DFT results

CrCu2Se4, Al dopant on a Cu site (Al(Cu)) in a sheet, 1/8 substitution
functional: HSE06
remark: doubtful
ionisation energy: 5.86 eV

BiSeI(010) slab (space group Pnma), thickness t = 6.3 Å
functional: LDA
CBM depth below vacuum: 4.44 eV
measured: BiSeI (Pnma): electron affinity 4.1 eV (film, UPS ionisation energy minus the measured optical gap)

Ti2NiO5 (space group Cmcm), neutral vacant O site (Va(O)) (next to 1 Ni and 2 Ti), 48-atom supercell
functional: r2SCAN+rVV10
remark: doubtful: the cell isn't fully relaxed
calculated largest spacing between adjacent energy levels near the Fermi level: 0.939 eV
calculated energy gap between occupied and unoccupied states: 0.049 eV

Mo2CaSrO8 (space group I-4)
functional: r2SCAN
E_f: -2.80 eV atom⁻¹

PdZn3 (space group I4/mmm), (100) surface, 3.7 Å film
functional: PBEsol
surface energy γ: 1.44 J/m^2

SnPSe3 (space group Pc), Si substituting for P (site 1 of 2), 1 in 8
functional: PET-MAD-S 1.6 (machine-learned potential)
ΔE_sub: -0.81 eV

IrBa3O7 (space group P4/mbm)
functional: SevenNet-0 (machine-learned potential)
elastic constant C44: 38.31 GPa
Poisson's ratio (Voigt–Reuss–Hill average): 0.351

In3PSb2 (space group P-3m1), neutral Sb antisite on the P site (Sb(P)), 24-atom supercell
functional: PBEsol
DOS near EF (about ±0.4 eV): 0.478 states/eV per atom

Hf4SbAs2P (space group P-6m2)
functional: MACE-MPA-0 (machine-learned potential)
E_f: -0.91 eV atom⁻¹

Cs3RbNa2As2 (space group P3m1), (11-20) surface, 13.5 Å film
functional: MS-B86bl
calculated band gap Eg: 0.33 eV

RuNb7(100) slab (space group I4/mmm), thickness t = 4.6 Å
functional: r2SCAN
mean nearest-neighbour (NN) spacing: 2.646 Å
extent of the slab's atomic coordinates along the surface normal: 2.582 Å
minimum interatomic distance: 2.534 Å

Au3SbBi2(100) slab (space group Cmcm), thickness t = 6.8 Å
functional: AM05
workfunction: 4.04 eV

ScAgF4 (space group P21/c), (110) surface, 9.7 Å film
functional: HSE06
calculated min. direct gap: 4.365 eV

Mn2CoAl2B2 (space group Cmmm), (100) surface, 5.7 Å film
functional: HSE12s
calculated band gap Eg: 0.00 eV

theta-Al2O3 (space group C2/m)
functional: r2SCAN
calculated band gap Eg: 5.57 eV
measured: band gap 7.4 eV (θ)

Fe4Ir3 (space group I4/mmm)
functional: PBEsol+DMFT
largest lasting magnetic moment of any d shell in the paramagnetic regime: 1.976 Bohr magnetons
highest instantaneous on-site magnetic moment of the d electrons: 2.434 Bohr magnetons